DFT results

[PBE] ScGaO3 [C2/m], +1.2% biaxial strain in the (010) plane: lattice constant a = 13.13 Å, lattice constant b = 3.177 Å, lattice constant c = 6.085 Å, density = 4.358 g/cm³, mean distance to the nearest neighbour = 1.918 Å, shortest distance from Ga to its first shell of neighbours = 1.870 Å
[PBE] LaAgO2 [P63/mmc], at 10 GPa: lattice constant a = 3.704 Å, lattice constant c = 12.11 Å, density = 6.433 g/cm³, mean distance to the nearest neighbour = 2.093 Å, shortest distance from La to its first shell of neighbours = 2.373 Å, longest distance from La to its first shell of neighbours = 2.373 Å
[r²SCAN] HfWTi₂O₈ [Imm2, No. 44], uniaxially strained by -1.6% along [010]: lattice constant a = 6.579 Å, lattice constant b = 6.569 Å, lattice constant c = 6.171 Å, density = 7.297 g/cm³, mean distance to the nearest neighbour = 1.976 Å, shortest distance from Ti to its first shell of neighbours = 1.972 Å
[r²SCAN] SiGe [Ama2, No. 40]: lattice constant a = 3.924 Å, lattice constant b = 11.09 Å, lattice constant c = 7.845 Å, density = 3.919 g/cm³, mean distance to the nearest neighbour = 2.378 Å, shortest distance from Si to its first shell of neighbours = 2.365 Å
[PBEsol] HfTiW₂Mo₂ [Imm2, No. 44], +2% (001) biaxial strain: lattice constant a = 5.333 Å, lattice constant b = 5.403 Å, lattice constant c = 7.278 Å, density = 12.45 g/cm³, mean distance to the nearest neighbour = 2.762 Å, shortest distance from W to its first shell of neighbours = 2.625 Å
[PBEsol] MnN₂O₆ [Pa3̄, No. 205], uniaxially strained by +2% along [111]: lattice constant a = 7.665 Å, density = 2.640 g/cm³, mean distance to the nearest neighbour = 1.361 Å, shortest distance from N to its first shell of neighbours = 1.259 Å, longest distance from N to its first shell of neighbours = 1.260 Å, mean transverse strain = -0.591 %; vs experiment: unstrained MnN2O6 (orthorhombic): density 2.2 g/cm³ (298 K); unstrained MnN2O6 (Pa-3): a = 7.527 Å (diffraction)
[LDA] RhCuAl₄ [I422, No. 97]: lattice constant a = 5.944 Å, lattice constant c = 4.951 Å, density = 5.210 g/cm³, mean distance to the nearest neighbour = 2.521 Å
[PBE+D3(BJ)] HfZrS₄ [P2/m, No. 10], -1% (100) biaxial strain: lattice constant a = 5.764 Å, lattice constant b = 3.586 Å, lattice constant c = 6.206 Å, density = 5.152 g/cm³, mean distance to the nearest neighbour = 2.535 Å, shortest distance from Hf to its first shell of neighbours = 2.531 Å
[PBEsol] Cs₂SiSe₃ [C2/m, No. 12]: lattice constant a = 14.12 Å, lattice constant b = 7.310 Å, lattice constant c = 10.25 Å, density = 4.064 g/cm³, mean distance to the nearest neighbour = 2.691 Å, β of the conventional cell = 124.9 °
[PBE+U] K₃VGe₂O₇ [P6₃/mmc, No. 194]: lattice constant a = 5.758 Å, lattice constant c = 14.31 Å
[PBE] Cr₂SiO₄ (chromium(II) orthosilicate) [Fddd, No. 70], uniaxially strained by +1.5% along [001]: lattice constant a = 5.709 Å, lattice constant b = 9.889 Å, lattice constant c = 11.24 Å, density = 4.106 g/cm³, mean distance to the nearest neighbour = 1.752 Å, shortest distance from Si to its first shell of neighbours = 1.649 Å; vs experiment: Cr2SiO4 (Fddd): a = 5.7, b = 9.585, c = 11.165 Å (diffraction, on the paper's own axes)
[PBE] Fe4Co8Ga3Si [R-3m]: lattice constant a = 4.028 Å, lattice constant c = 39.51 Å
[PBE+D3(BJ)] NdOI [P4/nmm, No. 129]: lattice constant a = 4.044 Å, lattice constant c = 8.913 Å, density = 6.543 g/cm³, mean distance to the nearest neighbour = 2.682 Å, shortest distance from O to its first shell of neighbours = 2.323 Å, longest distance from O to its first shell of neighbours = 2.323 Å; vs experiment: a = 4.056, c = 9.183 Å (PbFCl type)
[PBE] CuGaS₂ (copper gallium sulfide) [P3m1, No. 156], -1.5% (0001) biaxial strain: lattice constant a = 3.759 Å, lattice constant c = 6.309 Å, density = 4.245 g/cm³, mean distance to the nearest neighbour = 2.273 Å, shortest distance from Cu to its first shell of neighbours = 2.272 Å, longest distance from Cu to its first shell of neighbours = 2.336 Å; vs experiment: unstrained CuGaS2 (chalcopyrite, I-42d): density 4.35 g/cm³
[PBE] ScTaC₂ [P6₃/mmc, No. 194]: lattice constant a = 3.226 Å, lattice constant c = 10.45 Å, density = 8.812 g/cm³, mean distance to the nearest neighbour = 2.256 Å, shortest distance from Sc to its first shell of neighbours = 2.315 Å, longest distance from Sc to its first shell of neighbours = 2.315 Å
[PBEsol] MgZn₂In₂O₆ [R3m, No. 160], +2.4% (0001) biaxial strain: lattice constant a = 3.502 Å, lattice constant c = 40.78 Å, density = 5.529 g/cm³, mean distance to the nearest neighbour = 2.013 Å, shortest distance from Zn to its first shell of neighbours = 1.939 Å, longest distance from Zn to its first shell of neighbours = 2.086 Å
[PBEsol] HfSnS₂Te₂, nanosheet: lattice constant a = 3.734 Å, lattice constant b = 6.795 Å, mean distance to the nearest neighbour = 2.639 Å, height between the outermost atoms = 3.287 Å, shortest distance from Te to its first shell of neighbours = 2.893 Å, longest distance from Te to its first shell of neighbours = 2.958 Å
[r²SCAN] K₆ZnSe₄ [P6₃mc, No. 186]: lattice constant a = 10.19 Å, lattice constant c = 7.901 Å, density = 2.878 g/cm³, mean distance to the nearest neighbour = 2.942 Å, shortest distance from Se to its first shell of neighbours = 2.534 Å, longest distance from Se to its first shell of neighbours = 2.537 Å
[PBEsol] SrSnO3 [Imma], -3% biaxial strain in the (001) plane: lattice constant a = 5.546 Å, lattice constant b = 7.814 Å, lattice constant c = 5.893 Å, density = 6.615 g/cm³, mean distance to the nearest neighbour = 2.122 Å, shortest distance from Sr to its first shell of neighbours = 2.466 Å; vs experiment: unstrained SrSnO3 (perovskite, Pnma): density 6.434 g/cm³ (from unit-cell volume)
[PBEsol] rutile germanium dioxide [P4₂/mnm, No. 136], uniaxially strained by -1% along [001]: lattice constant a = 4.440 Å, lattice constant c = 2.855 Å, density = 6.175 g/cm³, mean distance to the nearest neighbour = 1.875 Å, shortest distance from Ge to its first shell of neighbours = 1.875 Å, longest distance from Ge to its first shell of neighbours = 1.924 Å; vs experiment: unstrained GeO2 (P42/mnm): a = 4.396 Å (298 K, X-ray powder diffraction); unstrained GeO2 (α, tetragonal, P42/mnm): density 6.239 g/cm³ (293 K)
[PBEsol] MnCoW₂O₈ [P2, No. 3]: lattice constant a = 4.631 Å, lattice constant b = 5.670 Å, lattice constant c = 4.943 Å, density = 7.799 g/cm³, mean distance to the nearest neighbour = 1.894 Å, β of the conventional cell = 90.43 °
[r²SCAN] W2Mo3 [C2/m], +2% uniaxial strain along [001]: lattice constant a = 12.96 Å, lattice constant b = 4.441 Å, lattice constant c = 2.796 Å, density = 13.67 g/cm³, mean distance to the nearest neighbour = 2.728 Å, shortest distance from Mo to its first shell of neighbours = 2.726 Å
[r²SCAN] Sc₅Al₂N₇ [C2/m, No. 12]: lattice constant a = 9.861 Å, lattice constant b = 4.428 Å, lattice constant c = 6.886 Å, density = 4.197 g/cm³, mean distance to the nearest neighbour = 2.113 Å, β of the conventional cell = 97.45 °
[PBE] VNbCSi [R3m]: lattice constant a = 3.042 Å, lattice constant c = 19.46 Å, density = 5.878 g/cm³, mean distance to the nearest neighbour = 2.227 Å, shortest distance from Si to its first shell of neighbours = 2.670 Å, longest distance from Si to its first shell of neighbours = 3.042 Å